Calculated properties

With GGA-PBEsol, we obtain for SrNiSn₂ (No. 63) a phonon-limited resistivity at 300 K of 26.0 μΩ cm. With r²SCAN, we obtain for CuNbO3 (R3c) a volume of 11.1 Å³ per atom. As measured, CuNbO3 (C2/m) has a volume of 13.54 Å³/atom (diffraction). Calculations on perovskite Sc₃AlN with r²SCAN yield a formation energy of -1.20 eV per atom. Calculations on Sc₂SnB₂ (No. 187) with r²SCAN yield a density of 5.09 g/cm³, a cohesive energy of 5.49 eV/atom and a states at Fermi level of 0.584 per eV per atom. With r²SCAN, from the optical spectrum, we obtain for KSr3F6 (R-3m) a plasma energy of the free electrons of 2.00 eV. Calculations on Hf₂Ta₃Re (No. 166) with r²SCAN+rVV10 yield a volume of 18.9 Å³ per atom. Calculations on NaCaIBr2 (P-1) with r²SCAN yield an electronic permittivity by r2SCAN of 3.05. With a learned potential, Reuss's bound at 300 K, on a structure that the potential relaxed and DFT didn't, we obtain for Cu₂P (No. 225) a Reuss bulk modulus at 300 K by a learned potential of 118.3 GPa.